Calculated properties

According to r2SCAN+SOC, Sb3Ga2PAs4 (space group #44) has a density of electronic states g(E) within roughly 0.2 eV on either side of the Fermi level of 0.284 states/eV per atom. At the GGA-PBEsol level, Mg5SSe4 (space group Immm) shows a G_Hill of 46.02 GPa, a Hill-averaged Young's modulus of 112.4 GPa, a ν (Hill average) of 0.221, a longitudinal acoustic velocity (polycrystalline average) of 5.693 km s⁻¹ and a shear sound speed (polycrystalline) of 3.407 km s⁻¹. According to SCAN, Ga4NP2As (space group #160) (under 6 GPa pressure) has a density of electronic states g(E) within roughly 0.2 eV on either side of the Fermi level of 0.045 states/eV per atom. At the AFQMC level, rocksalt CaO (space group #225) (under 12 GPa pressure) shows an atomic volume of 12.8 Å3/atom. Experimentally, CaO (Fm-3m) at ambient pressure has a volume of 13.92 Å³/atom (300 K, diffraction). According to r2SCAN meta-GGA, Ba2La2InGa3Al4 (space group #107) (cell parameters taken from Ba2Sr2InGa3Al4) has a density of electronic states g(E) within roughly 0.4 eV on either side of the Fermi level of 0.635 states/eV per atom. According to MACE-MPA-0 (machine-learned potential), TiCu4Al (space group #65) (remark: without LO-TO splitting) has a highest phonon wavenumber at q = 0 (without LO–TO splitting) of 301 cm⁻¹. At the optB88-vdW level, Ba2CuZnSn2 (space group #187) shows an atomic volume of 32.1 Å3/atom. According to SOGGA11, spinel CdIn2O4 (space group #227) has an atomic volume of 14.7 Å3/atom. Experiment gives CdIn2O4 (Fd-3m) a volume of 13.75 Å³/atom (diffraction). At the HSE12+SOC level, AgCuSb (space group #216) shows a density of electronic states g(E) within roughly 0.2 eV on either side of the Fermi level of 0.290 states/eV per atom and a Fermi velocity averaged over the Fermi surface of 11.29 10⁵ m/s. At the DFT-LDA level, Mg4GeSe5 (space group #87) (biaxially strained by +0.5% in the (001) plane) shows a computed band gap of 0.89 eV. At the r2SCAN meta-GGA level, HfPbGe2O8 (space group #47) (cell parameters taken from HfSnGe2O8) shows a computed band gap of 1.48 eV. At the PET-MAD-S 1.6 (machine-learned potential) level, Hg5SSeTe3 (space group R3m) shows a heat of formation of -0.20 eV per atom. At the N12 level, SrCa3Ag6Al2 (space group #160) shows a density of electronic states g(E) within roughly 0.4 eV on either side of the Fermi level of 0.513 states/eV per atom. According to r2SCAN meta-GGA, SrCaNBr (space group #186) (remark: doubtful: two programs disagree under PBEsol) has a birefringence (n_e − n_o) of -0.042. According to GGA-PBEsol, Ti4ZnC2Sb (space group P-6m2) has an atomic volume of 14.0 Å3/atom. According to AM05, Sn2Cd2Se3Te (space group #6) (cell parameters taken from Zn2Cd2Se3Te) has a computed band gap of 0.00 eV.